DFT results

ideal β-cristobalite GeO2 (Fd-3m), +2% biaxial strain in the (110) plane / AM05 / theoretical direct band gap 1.699 eV; vs expt.: unstrained GeO2 (rutile, P42/mnm): band gap 4.68 eV (10 K, optical absorption)
InAlP2 (F-43m) / PBE+D3(BJ) / theoretical direct band gap 1.257 eV; vs expt.: Al0.5In0.5P (alloy, F-43m): smallest direct gap 2.61 eV (film, 6e+17 carriers per cm³, p-type cladding layer in laser structure, photoreflectance)
wurtzite BP (P63mc) / DFT-PBE / theoretical direct band gap 2.744 eV; vs expt.: BP (F-43m): smallest direct gap 4.25 eV (film, photo- and electroreflectance)
Ga2InN3 (R3, rhombohedral), +1.6% uniaxial strain along [0001] / DFT-PBEsol / theoretical direct band gap 0.712 eV
ordered LiTa0.5Nb0.5O3 (Amm2, orthorhombic), +4.5% biaxial strain in the (100) plane / GW (G0W0@PBEsol) / theoretical direct band gap 5.872 eV
MgZnO2 (Pmn21), +1.6% biaxial strain in the (001) plane / PBEsol+D3(BJ) / theoretical direct band gap 1.733 eV; vs expt.: MgZnO2 (alloy, P63mc): band gap 4.5 eV (film)
Bi2OS2 (P4/nmm) / HSE06@PBE / theoretical direct band gap 1.177 eV; vs expt.: optical gap 0.99 eV (from a Tauc plot that assumes a direct transition, at an unstated temperature, by diffuse reflectance, on a powder)
Sc5InAlN7 (Cm, monoclinic), -2.4% biaxial strain in the (001) plane / DFT-PBEsol / theoretical direct band gap 0.882 eV